According to r2SCAN+rVV10, trigonal Hf3TiC2Cl4 (space group #156) has a V/N of 17.2 Å³ per atom.
At the r2SCAN with independent particles and HSE06's gap, at 589 nm level, Ca4Hg3Zn4F18 (space group P-1) shows a birefringence Δn at 589 nm for a photon energy below the direct gap of 0.418 and a refractive index at 589 nm (for photon energies below the direct gap) of 1.83.
According to HSE06, monoclinic Hf7O10F8 (space group #11) has an ε(0) of 16.4.
At the r2SCAN+rVV10 level, trigonal TlAcSnCl6 (space group #143) shows a formation energy of -2.00 eV/atom.
According to r²SCAN, orthorhombic RbGaO2 (space group #61) has a magnetic moment per atom of 0.00 μB/atom.
According to the Wannier-Mott model (on r2SCAN's masses and permittivity), monoclinic BiTaO4 (space group #15) has an excitonic binding energy EB from the Mott–Wannier model of 0.187 eV and an a_exc (Wannier-Mott) of 6.7 Å.
According to HSE06, rhombohedral Pb6Sn(CO3)7 (space group #146) has a computed Eg^SOC of 4.08 eV.
According to r²SCAN, orthorhombic IrGe (space group #62) has a mass per unit volume of 14.08 g/cm3, a cohesive energy of the solid of 5.84 eV/atom and a DOS(EF) of 0.513 per eV per atom.
According to r²SCAN, LuSiB3O8 (space group P21/c) has a V/N of 9.3 Å³ per atom.
According to r²SCAN, AuTh2N2 (space group P-3m1) has a magnetic moment per atom of 0.00 μB/atom.
At the r²SCAN level, KNa2B3O6 (space group C2/c) shows a high-frequency dielectric constant of 2.36, a min. optical phonon freq. of 72 cm-1, a highest phonon frequency at Γ with the non-analytical term correction of 1565 cm-1 and a polar coupling factor 1/ε(∞) − 1/ε(0) of 0.296.
According to r²SCAN, CaZnP2 (space group R-3m) has a mass per unit volume of 3.50 g/cm3, a cohesive energy of the solid of 2.91 eV/atom and a DOS(EF) of 0.307 per eV per atom.
At the r²SCAN level, orthorhombic NaLi4CuN2 (space group #71) shows a magnetic moment per atom of 0.00 μB/atom.
According to HSE06, trigonal GeSi2O6 (space group #144) has a computed direct band gap of 6.58 eV.
According to r2SCAN with independent particles and HSE06's gap, where absorption reaches 1 per μm, delafossite CuAlO2 (space group R-3m) (remark: by direct transitions alone, 0.49 eV above the indirect gap) has a photon energy at α = 1 × 10⁴ cm⁻¹ of 3.98 eV.
According to r²SCAN, hexagonal ordered Rb0.75K0.25Te (space group #187) has a V/N of 47.1 Å³ per atom.
According to r²SCAN, monoclinic Na3H(OH)2 (space group #5) has a magnetic moment per atom of 0.00 μB/atom.
At the a learned potential, which relaxed it where DFT didn't level, cubic BaPdBi (space group #198) shows an average atomic volume at the MLIP-relaxed geometry of 31.26 Å³ per atom, a ΔEf (MLIP-only relaxation) of -0.756 eV/atom and an energy above hull after MLIP-only relaxation of 81 meV per atom.
At the r²SCAN level, cubic SrBi3 (space group #221) shows a spectral width of the hyperbolic region of 0.00 eV, a chroma C* of 2, a color coordinate L* of 89, an a* of 1, a colour coordinate b* of 1 and a minimum principal-axis plasma energy ħω_p,min of 6.56 eV.
According to a switching path (energies and Berry phases in r2SCAN+rVV10), trigonal (AsI3)(PI3) (space group #143) has an ideal polarisation reversal field of 18.3 MV/cm.
At the r²SCAN level, orthorhombic HfGe2 (space group #63) shows a V/N of 17.8 Å³ per atom. Experiment gives it a volume of 18.03 Å³/atom (diffraction).
According to HSE06+D3, CuSe2Br (space group P21/c) has a formation energy of -0.23 eV/atom.
At the r²SCAN level, cubic Ra2LuPaO6 (space group #225) shows a V/N of 17.0 Å³ per atom.
At the r2SCAN+rVV10 level, RbIBr2 (space group Pnma) (remark: without LO-TO splitting) shows a highest Γ-point phonon frequency of 189 cm-1.